Simulation summary

Ba5Mn3O12F (P63/m)
functional: HSE
calculated least direct gap: 3.64 eV

LaSc3Te6 (P21/m, #11)
functional: HSE
calculated least direct gap: 0.49 eV
calculated band gap with spin-orbit coupling: 0.32 eV
calculated least direct gap with spin-orbit coupling: 0.34 eV

GdBi2O4Cl (P4/mmm)
functional: HSE
calculated least direct gap: 2.75 eV
calculated band gap with spin-orbit coupling: 2.20 eV
observed: band gap = 2.34 eV (powder, diffuse reflectance)

orthorhombic bismuth metasilicate (Cmc21, #36)
functional: HSE
calculated least direct gap: 4.02 eV
calculated band gap with spin-orbit coupling: 3.68 eV
calculated least direct gap with spin-orbit coupling: 3.74 eV

chromium(II,III) fluoride (C2/c, #15)
functional: GW (G0W0@r²SCAN)
calculated least direct gap: 3.24 eV
calculated band gap with spin-orbit coupling: 3.24 eV
quasiparticle weight at valence top: 0.67
quasiparticle weight at conduction bottom: 0.70

Ba3P2 (P-3m1)
functional: r²SCAN+rVV10
calculated least direct gap: 0.60 eV

BaMg2O3 (Immm)
functional: GW (G0W0@r²SCAN)
calculated least direct gap: 5.85 eV
quasiparticle weight at valence top: 0.78
quasiparticle weight at conduction bottom: 0.85
calculated band gap with spin-orbit coupling: 5.63 eV
calculated least direct gap with spin-orbit coupling: 5.85 eV

HoAgS2 (P43212, #96)
functional: HSE
remark: 4f levels left out
calculated least direct gap: 2.64 eV

Li2NpPuS4 (P2/m, #10)
functional: HSE
calculated least direct gap: 1.17 eV

K2CaVF6 (Fm-3m, #225)
functional: r²SCAN+U
calculated least direct gap: 2.27 eV

LaO(NO3) (Pmmn)
functional: HSE
calculated least direct gap: 4.27 eV
calculated band gap with spin-orbit coupling: 4.22 eV

orthorhombic ruthenium sesquisilicide
functional: HSE
calculated least direct gap: 1.09 eV
calculated band gap with spin-orbit coupling: 1.08 eV
observed: band gap = 0.7 eV (orthorhombic, resistivity vs temperature)